GGA-PBE predicts that ZnHgSTe (R3m) (external pressure of 8 GPa) has a volume per atom of 24.7 Å³ per atom.
PET-OMAD-S (machine-learned potential) gives Pb6S5Se (C2/m) a volume per atom of 26.2 Å³ per atom.
GGA-PBE gives wurtzite mercury telluride a volume per atom of 37.3 Å³ per atom. In the lab, HgTe (F-43m) shows a volume of 33.50 Å³/atom (diffraction).
PET-MAD-S 1.6 (machine-learned potential) predicts that anatase TiO2 (I41/amd) has a volume per atom of 11.3 Å³ per atom. Measurements on it find a volume of 12.01 Å³/atom (diffraction).
WC predicts that SnGe (Pmna) (-0.5% biaxial strain in the (001) plane) has a volume per atom of 29.0 Å³ per atom.
GGA-PBE predicts that tantalum pentoxide (Ta2O5) (Pmmn) (under biaxial strain of +2.25% in the (010) plane) has a volume per atom of 14.5 Å³ per atom. As measured, unstrained Ta2O5 (Pmmm) has a volume of 12.73 Å³/atom (diffraction).
PET-OMat-S (machine-learned potential) predicts that ZnCdSeTe (P3m1) (under biaxial strain of +0.5% in the (0001) plane) has a volume per atom of 30.0 Å³ per atom.
SevenNet-0 (machine-learned potential) gives Nd2Se3 (P-3m1) a volume per atom of 28.9 Å³ per atom.
GGA-PBEsol gives platinum (Pt) (Fm-3m) a volume per atom of 15.0 Å³ per atom. Measurements on it find a volume of 15.08 Å³/atom (diffraction).
MACE-MPA-0 (machine-learned potential) gives indium nitride (InN) (F-43m) a volume per atom of 16.2 Å³ per atom. When InN (P63mc) is measured, the volume is 15.39 Å³/atom (diffraction).
rVV10 gives HfVAs2Cl2 (P2/m) (external pressure of 0.5 GPa) a volume per atom of 20.5 Å³ per atom.
PET-OMat-S (machine-learned potential) predicts that rock-salt silver chloride (Fm-3m) (under biaxial strain of +2% in the (001) plane) has a volume per atom of 22.3 Å³ per atom. When unstrained AgCl (Fm-3m) is measured, the volume is 21.33 Å³/atom (diffraction).
LDA gives Sn2Co5Ag (Pm) a volume per atom of 12.8 Å³ per atom.
GGA-PBEsol gives TaSbS5 (P2/m) a volume per atom of 23.0 Å³ per atom.
GGA-PBE gives L11 PdPt (R-3m) a volume per atom of 15.4 Å³ per atom.
LDA predicts that Cr4OS3Cl4 (Pmm2) has a volume per atom of 17.8 Å³ per atom.